Th2SiN4 (space group Fddd)
functional: r²SCAN
static dielectric constant κ: 28.9

NbO2(ClO2) (space group Cc)
functional: r²SCAN+rVV10
static dielectric constant κ: 17.2

CaB2O4 (calcium metaborate) (space group C2)
functional: r²SCAN
static dielectric constant κ: 7.6

LiPaP2 (space group P21/c)
functional: r²SCAN+rVV10
static dielectric constant κ: 46.2

Pd3Sc2Te3 (space group Imm2)
functional: r²SCAN+rVV10
static dielectric constant κ: 17.4

Ho(IO3)3 (space group R-3)
functional: r²SCAN+D4
static dielectric constant κ: 10.9

SrTiSiO5 (space group C2/c)
functional: r²SCAN
static dielectric constant κ: 71.2

K2NaBF6 (space group Fm-3m)
functional: HSE06
static dielectric constant κ: 15.1

LuTiNbO6 (space group Cm)
functional: HSE06
static dielectric constant κ: 23.2

elpasolite cesium lithium yttrium bromide
functional: r²SCAN+rVV10
static dielectric constant κ: 9.0

RbHClF (space group Pmn21)
functional: r²SCAN
static dielectric constant κ: 5.3

KAuTe (space group Pmma)
functional: r²SCAN+rVV10
static dielectric constant κ: 11.6

Ca2SbO3(OH)3 (space group P63cm)
functional: r²SCAN
static dielectric constant κ: 7.0

NdTaO4 (neodymium orthotantalate) (space group P21/c)
functional: PBEsol
static dielectric constant κ: 38.4
measured: NdTaO4 (M-type fergusonite, I2/a, C2/c): static permittivity 18.7 (ceramic, 300 K, infrared reflectivity fit)

KHfF5 (space group Pnma)
functional: r²SCAN
static dielectric constant κ: 5.7

CsYHgTe3 (space group Cmcm)
functional: r²SCAN+rVV10
static dielectric constant κ: 13.4